Computed values

| Formula | Symmetry | Case | Method | Remark | Result | lab value |
|---|---|---|---|---|---|---|
| AlN | Fm-3m | -0.5% biaxial strain in the (001) plane | DFT-HSE06 | - | computed VBM–CBM gap 6.06 eV | unstrained AlN (hexagonal): band gap = 6.1 eV (single crystal, 6 K, m-plane crystal, exciton energy plus estimated 71 meV binding energy, polarized reflection) |
| TiAuZnGa | Pmmm | - | DFT-r2SCAN | - | volume per atom 15.6 Å³ per atom | - |
| Cd3PbSTe3 | P3m1 | on the lattice of Cd3HgSTe3 | PET-OMat-S+D3(BJ) (machine-learned potential) | without LO-TO splitting | top zone-centre optical mode 272 1/cm | - |
| Ga2Cu2TiMg | P-3m1 | at the lattice parameters of MgScCu2Ga2 | DFT-r2SCAN | - | phonon-limited in-plane resistivity ρab at room temperature 15.42 μΩ cm; c-axis electron-phonon resistivity at room temperature 16.06 μΩ cm; λ 0.259; electronic MFP λe (T = 300 K) 9.657 nm | - |
| WCdBa2O6 | I4/m | - | DFT-PBEsol | without LO-TO splitting | top zone-centre optical mode 814 1/cm | WCdBa2O6 (Fm-3m): highest zone-centre phonon = 845 cm⁻¹ (powder, Raman) |
| TiIr5P | P4/mmm | on the lattice of TiPt5P | DFT-r2SCAN | - | lowest optical phonon frequency at Γ (imaginary shown as negative) 79.79 1/cm | - |
| ZnPd5 | P-62m | - | PET-MAD-S 1.6 (machine-learned potential) | - | elastic constant C44 31.24 GPa; VRH Poisson's ratio 0.397; vL (polycrystal) 4.343 km s⁻¹; isotropic aggregate VS 1.795 km s⁻¹; θD from the mean sound velocity 247.1 K | - |
| AlB2N3 | Imm2 | at 5 GPa | DFT (LDA) | - | computed VBM–CBM gap 2.98 eV | - |